Calculated properties

At the PBEsol level, cubic SnO₂ (P2₁3, #198) shows a volume per atom of 21.4 Å³/atom. Experiment gives SnO2 (P42/mnm) a volume of 11.97 Å³/atom (diffraction). According to PW91, rhombohedral PtNi (R3̄m, #166) (remark: doubtful: it includes the strain energy of another functional's geometry) has a formation energy from the elements of -0.03 eV per atom. In experiments on PtNi (P4/mmm), the formation enthalpy is -19 kJ/mol (298 K, calorimetry). According to PBE+U, monoclinic MnHfNb₂O₈ (P2, #3) has a largest local magnetic moment (spin contribution) of 4.600 μ_B. At the LDA level, NaAs (P212121) (at 1 GPa) shows a volume per atom of 22.2 Å³/atom.